Calculated properties

Crystal; Space group; Case; lab value; Method; Result
Sr8RuIr3; Pm-3m; -; -; r2SCAN; "density of states within about 0.4 eV of the Fermi energy 0.724 states/eV per atom; highest Gamma-point phonon wavenumber of the calculated cell 152.2 cm⁻¹"
disodium sulfide; P42/mnm; -; Na2S (Fm-3m): volume 23.39 Å³/atom (diffraction); PBEsol; volume per atom 27.0 Å3/atom
Rb3AuSeS; R3c; -; -; PBEsol; static dielectric constant ε_0 6.9
alpha-germanium monoselenide; Pnma; -0.5% isotropic strain within the (001) plane; unstrained GeSe (Pnma): volume 22.57 Å³/atom (diffraction); r²SCAN+rVV10; volume per atom 23.6 Å3/atom
α-bismuth(III) telluride; -; -; smallest direct gap 0.18 eV; r²SCAN+D4; calculated E_g^dir 0.723 eV
Ti5Au; Cmmm; -; -; HSE06; formation enthalpy -0.14 eV per atom
α-zinc diphosphide; -; ε = -2.25% along [001], all other strain components zero; unstrained ZnP2 (P43212): smallest direct gap 2.46 eV (at an unstated temperature); HSE06; calculated E_g^dir 2.139 eV
Hf2Mn3Ga; R-3m; (0001) plane strained biaxially by +1%, remaining dimensions unchanged; -; mBEEF; "density of states within about 0.2 eV of the Fermi energy 0.844 states/eV per atom; energy difference ΔE with respect to the unstrained lattice 3.051 meV/atom; ⟨σ_∥⟩ (tension positive) 4.651 GPa"